compound & symmetry & system & observed & theory & remark & result \\
\hline
RuNiSrSiGe & C222$_1$, orthorhombic & - & - & r2SCAN & - & volume per atom 18 Å³/atom \\
GaAlNi$_4$Zr$_4$Sb$_2$ & I$\bar{4}$, tetragonal & - & - & r2SCAN & - & volume per atom 18 Å³/atom \\
ScB$_3$N$_4$ & P$\bar{4}$m2, tetragonal & - & - & GFN1-xTB (tight binding) & - & calculated E$_{gap}$ 0.3 eV \\
LaCo2Ga2B & P4/mmm & - & - & AM05 & doubtful: it includes the strain energy of another functional's geometry & formation energy per atom -0.5 eV per atom \\
Mn2As & P4/nmm & +1% uniaxial strain along [100] & - & PBEsol & - & lowest zone-center optical phonon frequency (negative if imaginary) 63.73 cm⁻¹ \\
dimolybdenum nitride (Mo$_2$N) & R$\bar{3}$m, rhombohedral & P = 8 GPa & - & HISS & - & density of states within about 0.2 eV of the Fermi energy 0.382 states/eV per atom; average electron speed at the Fermi level 5.003 10⁵ m/s \\
Sn$_2$Na$_4$Se$_3$STe$_2$ & P1, triclinic & - & - & r2SCAN & without LO-TO splitting & ω$_{max}$(Γ) 365 cm⁻¹ \\
Mg$_2$BN$_2$Br & C2/c, monoclinic & - & - & MACE-MPA-0 (machine-learned potential) & - & volume per atom 16 Å³/atom \\
barium zirconium oxide (BaZrO$_3$) & I4/mcm, tetragonal & - & BaZrO3 (Pm-3m): volume 14.73 Å³/atom (diffraction) & AM05 & - & volume per atom 15 Å³/atom \\
IrCu3Al2 & Cmmm & - & - & HSE06 & - & formation energy per atom -0.3 eV per atom \\
GeSi$_5$ & I$\bar{4}$m2, tetragonal & under uniaxial strain of -3% in the [110] direction & - & HSE06 & - & calculated direct band gap 1.132 eV \\
ScCuSe2 & C2/m & - & - & r2SCAN & without LO-TO splitting & ω$_{max}$(Γ) 269 cm⁻¹ \\
germanium(IV) oxide (GeO$_2$) & I4$_1$/amd, tetragonal & - & GeO2 (quartz, P3121): refractive index 1.735 & HSE06+BSE & - & refractive index at λ = 589 nm from the Bethe–Salpeter equation 1.934 \\
InNaRb$_2$I$_4$ & P2/m, monoclinic & +0.75% (100) biaxial strain & - & PET-OMAD-S+D3(BJ) (machine-learned potential) & - & volume per atom 40 Å³/atom \\
Ni$_5$SbTe$_2$ & I4/mmm, tetragonal & - & - & LDA (VWN) & - & density of states within about 0.2 eV of the Fermi energy 0.704 states/eV per atom \\
InRhHf$_4$ & P4/mmm, tetragonal & +1.2% (001) biaxial strain & - & PBEsol & - & volume per atom 20 Å³/atom \\